First-principles data

* PbRhHfLi [#216]: DFT (PBEsol) hole mass (harmonic mean over directions) 0.558 m_e, shear modulus (Hill average) 59.23 GPa, Young's modulus (Hill average) 154.5 GPa, elastic constant C11 181.7 GPa, elastic constant C12 106.4 GPa
* Ba2NH [#160]: HSE06 hybrid DFT volume 24 Å³ per atom [measured: Ba2NH (R-3m): volume = 23.97 Å³/atom (293 K, diffraction)]
* Zn2HgCdS4 [#8]: MACE-MPA-0+D3(BJ) (machine-learned potential) volume 22 Å³ per atom
* GaScY2N4 [#47], lattice fixed to that of Y2ScInN4: PET-MAD-S 1.6 (machine-learned potential) lowest optical phonon at the zone centre (negative if imaginary) -193.5 cm⁻¹
* C15 Cr2Nb [#227], uniaxial strain ∥ [110]: -1.2%: TASK density of states within about 0.2 eV of the Fermi level 0.940 states/eV per atom
* zinc-blende InP [#216], [001]–[110] shear strain: +1.8%: GFN1-xTB (tight binding) energy relative to the unstrained cell 0.900 meV/atom, shear stress 0.606 GPa
* Al3Ag2Ta [#99]: HSE06 hybrid DFT density of states within about 0.2 eV of the Fermi level 0.382 states/eV per atom
* MoWSi2 [#99]: PET-OMAD-S (machine-learned potential) elastic constant C44 182.1 GPa, Poisson's ratio (Hill average) 0.246, longitudinal speed of sound in a polycrystal 6.308 km/s, transverse speed of sound in a polycrystal 3.660 km/s, elastic Debye temperature 503.8 K